Computed values

Pb₅SnS₄Se₂ in P3̄m1, trigonal was studied in PBEsol, where its volume per atom equals 26 Å^3/atom.
PbHfO3 in R3m (at 10 GPa) was studied in r2SCAN, where its volume per atom equals 13 Å^3/atom. Experimentally, PbHfO3 (Pbam) at ambient pressure has a volume of 13.97 Å³/atom (diffraction).